First-principles data

We ran LAK on HfZrCN in R3m and found that its average DOS within approximately ±0.4 eV of the Fermi level is 0.217 states/eV per atom.
When the (0 1 0) facet of Ga3PAs2 in Imm2 (18.0 Å film) is calculated with LDA, the EA is 4.38 eV.
We ran HSE06+D3(BJ) on magnesium aluminate spinel in Fd-3m and found that its calculated energy band gap is 7.03 eV.
We ran SevenNet-l3i5 (machine-learned potential) on Pb2HfTiO6 in I4/m and found that its atomic volume is 13.3 Å^3/atom.
When the (0 1 0) facet of Ga2AlAs2Sb in Imm2 (6.2 Å film) is calculated with PBEsol, the surface energy per unit area is 0.68 J m⁻².
We ran LDA on As substituting for Se (next to 4 Pb and 2 Sn) in PbSn4Se5 in I4/mmm (4% As) and found that its calculated HOMO-LUMO gap is 0.000 eV.
When V2TaNbS8 in Immm is calculated with PBEsol, the average DOS within approximately ±0.4 eV of the Fermi level is 0.642 states/eV per atom.
When the (100) surface of β-Ga2O3 in C2/m (6.0 Å film) is calculated with optB88-vdW, the EA is 5.11 eV. As measured, the (100) surface of Ga2O3 (C2/m) has an electron affinity of 4 eV (single crystal, (100) face, photoemission spectroscopy).
When CoAl6 in C2/m is calculated with MACE-MPA-0 (machine-learned potential), the G_VRH is 28.29 GPa and the Young's modulus E in the Hill approximation is 77.76 GPa.
We ran WC on the (0 0 1) facet of Pt2Mo-type VNi2 (15.0 Å film) (remark: doubtful: it includes the strain energy of another functional's geometry) and found that its surface energy per unit area is 3.04 J m⁻².
We ran PBE on Ga substituting for Si in Sn3SiGe4 in P3m1 (1 in 4) and found that its lattice constant a is 4.287 angstrom, its c-axis lattice parameter is 14.10 angstrom, its average nearest-neighbor distance at the 4-coordinate dopant site is 2.582 angstrom and its volume change per atom is 0.413 %.
When Ti2MnFe9N3 in P-3m1 is calculated with PBEsol (remark: doubtful), the average DOS within approximately ±0.4 eV of the Fermi level is 0.941 states/eV per atom, the spin polarisation of the electronic states near the Fermi level is 26.85 %, the largest single-site spin moment (m_max) is 3.529 μ_B and the ΔE_mix vs. Pm-3m MnFe3N and Pm-3m TiFe3N is -12.94 meV atom⁻¹.
We ran PBE+D3(BJ) on Hg5SeTe4 in Cm (remark: doubtful: it includes the strain energy of another functional's geometry) and found that its formation energy is -0.19 eV atom⁻¹.
When neutral germanium on the sulfur site in GeSSe in C2 (36-atom cell) is calculated with PBE0@PBE, the calculated widest band gap in the vicinity of the Fermi level is 2.603 eV and the calculated HOMO-LUMO gap is 2.603 eV.
When MoW5 in Cmmm is calculated with MACE-MPA-0 (machine-learned potential), the atomic volume is 16.0 Å^3/atom.
We ran PBE on Au5Sn in R32 and found that its lattice constant a is 5.177 angstrom and its c-axis lattice parameter is 14.66 angstrom. In the lab, it shows a = 5.092, c = 14.333 Å (diffraction).
When neutral germanium on the tellurium site in a sheet of GaGeTe (gallium germanium telluride) (24-atom cell) is calculated with HSE06, the calculated widest band gap in the vicinity of the Fermi level is 0.835 eV and the calculated HOMO-LUMO gap is 0.835 eV.
We ran r2SCAN on the (0 1 0) facet of Ga4AsSb3 in Cm (4.3 Å film) and found that its ionization potential is 5.12 eV.
When Ta2SeS4 in C2/m is calculated with PBE+D3(BJ), the mean bond length at the S site for 2-fold coordination is 2.436 angstrom and the mean bond length at the Se site for 2-fold coordination is 2.532 angstrom.
When the (11-20) surface of CoFe in P-6m2 (5.0 Å film) is calculated with PET-OMat-S (machine-learned potential) (remark: not the ground state), the surface energy per unit area is 2.33 J m⁻².
We ran r2SCAN on the (0 1 0) facet of Sn3SeTe2 in C2/m (19.7 Å film) and found that its surface energy per unit area is 0.27 J m⁻².
We ran r2SCAN+D3(BJ) on a nanosheet of Ga4SeS3 in Cm (3 layers) (remark: doubtful) and found that its EA is 3.86 eV.
We ran revPBE+D3(BJ) on the (1 0 0) facet of Cu2ZnPbS4 in I-4 (13.9 Å film) (remark: doubtful: it includes the strain energy of another functional's geometry) and found that its surface energy per unit area is 1.05 J m⁻².
When the (1 1 1) facet of antifluorite potassium sulphide (8.3 Å film) is calculated with LDA, the ionization potential is 3.50 eV.
We ran LDA on the (1 0 1) facet of Re2B in I4/mcm (5.2 Å film) and found that its surface energy per unit area is 3.68 J m⁻².
We ran HSEsol on Mg2GaVP4 in I-4 and found that its calculated widest band gap in the vicinity of the Fermi level is 0.679 eV and its calculated HOMO-LUMO gap is 0.679 eV.
We ran PBE on a neutral vacant selenium site in rock-salt strontium selenide (32-atom cell) and found that its calculated widest band gap in the vicinity of the Fermi level is 1.777 eV and its calculated HOMO-LUMO gap is 0.272 eV. In the lab, undoped SrSe (NaCl type, Fm-3m) shows a band gap of 3.81 eV (single crystal, 2 K, indirect, X conduction band to Gamma valence band).
When a neutral vacant germanium site in GeP3 (germanium triphosphide) in R-3m (32-atom cell, Ge-rich) is calculated with PET-MAD-S 1.6 (machine-learned potential), the ΔEf is 1.19 eV.
We ran LDA on a nanosheet of ScSbSe2Te in R3m (3 layers) (remark: doubtful) and found that its work function is 4.03 eV.
When neutral interstitial cadmium in Cd3SSe2 in I-4m2 (30-atom cell) is calculated with r2SCAN, the largest atomic shift in the host crystal is 0.257 angstrom.
When a neutral vacant oxygen site (site 2 of 3) in NbTi3O8 in Cmmm (24-atom cell) is calculated with LDA, the average DOS within approximately ±0.4 eV of the Fermi level is 0.506 states/eV per atom.
When the (0 0 1) facet of SnGeO4 in I4_1/a (8.0 Å film) is calculated with PBE (remark: doubtful: it includes the strain energy of another functional's geometry), the surface energy per unit area is 0.46 J m⁻².